Computed values

| Formula | Space group | System | measured | Functional | Remark | Result |
|---|---|---|---|---|---|---|
| Ca<sub>8</sub>Cu<sub>3</sub>Ag | P422, no. 89 | - | - | DFT (PBEsol) | without LO-TO splitting | highest-frequency Γ mode without LO–TO splitting 196 1/cm |
| ZrZn<sub>2</sub>Ge | I4/mmm, no. 139 | - | - | HSEsol | - | density of electronic states g(E) within roughly 0.2 eV on either side of the Fermi level 0.349 states/eV per atom; average band velocity magnitude at E<sub>F</sub> 6.581 10⁵ m/s |
| MgCdHgSe<sub>3</sub> | P3m1, no. 156 | - | - | PET-OMat-S (machine-learned potential) | without LO-TO splitting | highest-frequency Γ mode without LO–TO splitting 272 1/cm |
| Sr2Fe2OS2Cl2 | I4/mmm | -2% uniaxial strain along [001] | - | r2SCAN meta-GGA | - | lowest zone-centre optic mode frequency (negative when imaginary) 62.53 1/cm |
| Zn<sub>2</sub>Sn<sub>2</sub>S<sub>3</sub>Se | R3m, no. 160 | - | - | r2SCAN meta-GGA | doubtful: it relaxed to a cell whose proportions differ from the given one's by over 8%; without LO-TO splitting | highest-frequency Γ mode without LO–TO splitting 365 1/cm |
| SrCaAlGa | F-43m, no. 216 | - | - | OFR2 | - | atomic volume 26.7 Å³/atom |
| Mg<sub>3</sub>Zn<sub>4</sub>S<sub>5</sub>Se<sub>2</sub> | R3m, no. 160 | +3.6% shear, axes [0001] and [11-20] | - | HSE06 hybrid DFT | - | calculated bandgap energy 2.94 eV |
| iridium | - | uniaxially strained by -2.25% along [111] | unstrained Ir (Fm-3m): volume 14.15 Å³/atom (diffraction) | PET-OMAD-S (machine-learned potential) | - | atomic volume 13.9 Å³/atom |
| K<sub>4</sub>Cu<sub>4</sub>SeS<sub>3</sub> | Imm2, no. 44 | biaxially strained by -1.2% in the (010) plane | - | HSE06 hybrid DFT | - | calculated E<sub>g</sub> (direct) 1.435 eV; ΔE vs. the undeformed cell 2.915 meV atom⁻¹; average in-plane stress (tensile positive) -1.744 GPa |
| In<sub>2</sub>AlGaAs<sub>2</sub>Sb<sub>2</sub> | Pm, no. 6 | in the unit cell of In<sub>2</sub>AlGaP<sub>2</sub>Sb<sub>2</sub> | - | r2SCAN meta-GGA | - | ⟨d<sub>NN</sub>⟩ 2.532 Å; mean As-site bond distance (CN = 4) 2.546 Å |
| Mg<sub>4</sub>RhCu | P4/mmm, no. 123 | - | - | r²SCAN-L | - | E<sub>f</sub> -0.24 eV atom⁻¹ |
| SrH<sub>4</sub>O<sub>2</sub>BrCl | Cm, no. 8 | - | - | DFT-LDA | - | mean electronic dielectric constant ε<sub>∞</sub> 2.698; n<sub>∞</sub> (orientational average) 1.643 |
| Ti<sub>3</sub>SO<sub>5</sub> | P31m, no. 157 | - | - | HSE06+D3 | - | calculated E<sub>g</sub> (direct) 3.530 eV |
| Y2Mn3RuSi4 | C222 | - | - | MACE-MPA-0 (machine-learned potential) | - | E<sub>f</sub> -0.72 eV atom⁻¹ |
| ordered Ta<sub>0.5</sub>Nb<sub>1.5</sub>Ru<sub>3</sub> | Amm2, no. 38 | - | - | PET-OMat-S (machine-learned potential) | - | isotropic aggregate V<sub>S</sub> 2.423 km s⁻¹; Debye characteristic temperature from elastic data 322.8 K |
| Zn<sub>2</sub>Si | Immm, no. 71 | - | - | HSE06 hybrid DFT | - | atomic volume 15.6 Å³/atom |